## matlockite (lead chlorofluoride) (space group P4/nmm, no. 129)
DD-RSH-CAM with spin-orbit coupling results
calculated band gap: 5.10 eV
lab value: band gap 5.2 eV (single crystal, reflection spectroscopy)

## Nb<sub>5</sub>Te<sub>4</sub> (niobium telluride) (space group I4/m, no. 87)
r2SCAN meta-GGA results
calculated band gap: 0.00 eV

## GaAs:Be ([Be] = 10^19 cm⁻³, growth temperature 600 °C, anion share 0.5)
VASP (PBEsol with hybrid band edges) results
log10 of the holes per cm³: 19.00
log10 of the solubility per cm³: 19.55
supersaturation: -0.196 eV

## half-Heusler yttrium palladium bismuthide (space group F-43m, no. 216)
r2SCAN+rVV10 results
calculated band gap: 0.19 eV
lab value: band gap 0.1 eV (4.6 K, scanning tunnelling spectroscopy)

## LaFeH<sub>7</sub> (lanthanum iron hydride) (space group R3m, no. 160)
r2SCAN meta-GGA results
volume: 7.7 Å³ per atom

## Ba(BrO3)Br (space group R3m)
evGW0 from r2SCAN results
least direct gap by evGW0: 6.80 eV

## SrMnO3 (space group Pm-3m)
r2SCAN+U results
volume: 11.0 Å³ per atom
lab value: SrMnO3 (P63/mmc): volume 11.64 Å³/atom (diffraction)

## intermetallic LiPt (space group P6<sub>3</sub>/mmc, no. 194)
DFT (PBE) results
formation energy: -0.62 eV per atom